DFT results

cooperite (PtS) ((001) plane strained biaxially by -0.75%) was studied in GGA-PBE, where its calculated smallest valence-to-conduction band gap at the same k-point equals 0.344 eV. Experiment gives PtS (tetragonal, B17, P42/mmc) a band gap of 0.64 eV (polycrystal, thermal gap, p-type).
O6 Pb1 Sr1 Ti2 in Pmm2 was studied in GGA-PBE, where its theoretical density equals 5.832 g/cm^3, its average nearest-neighbour interatomic distance equals 1.997 Å, its cell length a equals 3.821 Å, its lattice parameter b equals 7.679 Å, its lattice parameter c equals 4.721 Å and its mean distance d_avg of the 6 nearest atoms from the Ti site equals 2.108 Å.
ScFe6Ge6 in P6/mmm (spins alternating (0001) planes) was studied in GGA-PBEsol, where its density of states within about 0.4 eV of the Fermi energy equals 0.734 states/eV per atom and its highest spin magnetic moment among all atomic sites equals 1.916 μB. In the lab, ScFe6Ge6 (P6/mmm) shows an ordered moment of 1.52 μB (for Fe, 2 K, powder neutron diffraction).
Within r²SCAN, S1 Se3 Ta1 W1 in P3m1 (remark: doubtful: it includes the strain energy of another functional's geometry) is found to have a formation energy of -0.82 eV per atom.
tetragonal BaFe2As2 in I4/mmm (+3% biaxial strain in the (001) plane) was studied in GGA-PBE, where its density of states within about 0.2 eV of the Fermi energy equals 0.513 states/eV per atom.
Within GGA-PBE, Cu4 Nb1 Ti1 in F-43m ((001) plane strained biaxially by +3%) is found to have a density of states within about 0.2 eV of the Fermi energy of 1.644 states/eV per atom.
Within GGA-PBE, wurtzite AlSb in P63mc ((10-10) plane strained biaxially by +2%) (remark: without LO-TO splitting) is found to have a highest Γ-point phonon frequency of 301 cm⁻¹. In the lab, unstrained AlSb (F-43m) shows a highest zone-centre phonon of 319 cm⁻¹ (infrared reststrahlen reflectivity).
Cd1 S2 Zn1 in R3m was studied in GGA-PBEsol, where its lowest zone-center optical phonon frequency (negative if imaginary) equals 52.32 cm⁻¹.
Ag1 Cr1 Se1 Te1 in R3m ((0001) plane strained biaxially by +3%) was studied in GGA-PBEsol, where its density of states within about 0.2 eV of the Fermi energy equals 0.480 states/eV per atom, its Fermi velocity averaged over the Fermi surface equals 3.280 10⁵ m/s, its degree of spin polarisation around E_F equals 99.63 %, its highest spin magnetic moment among all atomic sites equals 2.926 μB, its strain energy E_s equals 10.41 meV atom⁻¹ and its average in-plane normal stress (+ tensile, − compressive) equals 2.181 GPa.
As2 Nb3 P2 Ta1 in Pmm2 was studied in GGA-PBEsol (remark: doubtful), where its density of states within about 0.2 eV of the Fermi energy equals 0.107 states/eV per atom.
Within WC, Hg in P6/mmm (-1.6% uniaxial strain along [0001]) (remark: doubtful) is found to have a density of states within about 0.2 eV of the Fermi energy of 0.180 states/eV per atom.
Within GFN1-xTB (tight binding), As1 B6 N5 in R32 is found to have a V/N of 10.2 Å3/atom.